According to MACE-MPA-0 (machine-learned potential), Ta6IrRh (Pm-3) has a volume of 17 Å³ per atom.

At the r²SCAN level, Ca3WO6 (P2_1/c) shows a volume of 13 Å³ per atom. Experiment gives Ca3WO6 (P21/c) a volume of 12.91 Å³/atom (diffraction).

At the r²SCAN+rVV10 level, C14H14N4O4 (P-1) shows a volume of 9 Å³ per atom. Measurements on it find a volume of 9.93 Å³/atom (298 K, diffraction).

At the r²SCAN level, BaNbO3 (Pm-3m) (under an applied pressure of 12 GPa) shows a volume of 13 Å³ per atom. In the lab, BaNbO3 (Pm-3m) at ambient pressure shows a volume of 13.18 Å³/atom (diffraction).

At the WC level, 3C-Ag shows a volume of 17 Å³ per atom. Experimentally, it has a volume of 17.06 Å³/atom (diffraction).

According to LC-ωPBE, Mg3Zn3S4Te2 (P3m1) has a volume of 23 Å³ per atom.

At the HISS level, TlInF6 (R-3) shows a volume of 17 Å³ per atom.

At the SevenNet-l3i5 (machine-learned potential) level, Zn2SiO4 phase II (under an applied pressure of 2.5 GPa) shows a volume of 12 Å³ per atom. In experiments on Zn2SiO4 (R-3) at ambient pressure, the volume is 12.42 Å³/atom (diffraction).

According to WC, KTlO (C2/m) has a volume of 23 Å³ per atom. Measurements on KTlO (C2/m) find a volume of 23.41 Å³/atom (diffraction).

According to vdW-DF3-opt1, Zr2AlC MAX phase (P6_3/mmc) has a volume of 17 Å³ per atom.

At the LAK level, BaAgPO4 (P-42c) shows a volume of 20 Å³ per atom.

At the HSE06+D3(BJ) level, C10H24Cu2N4O8 (P-1) (at 0.5 GPa) (remark: not the ground state) shows a volume of 8 Å³ per atom. In the lab, C10H24Cu2N4O8 (P-1) at ambient pressure shows a volume of 8.57 Å³/atom (123 K, diffraction).

According to PET-OMat-S (machine-learned potential), ordered ZnPbAs1.5P0.5 (C2) has a volume of 27 Å³ per atom.

According to MACE-MPA-0 (machine-learned potential), Nb3GeO6 (P6_322) has a volume of 14 Å³ per atom.

At the r²SCAN+D3(BJ) level, CS2 (Cmce) shows a volume of 26 Å³ per atom.

According to HSE06, Fe6GaCd (P4/mmm) (remark: doubtful: it relaxed to a cell whose proportions differ from the given one's by over 8%) has a volume of 14 Å³ per atom.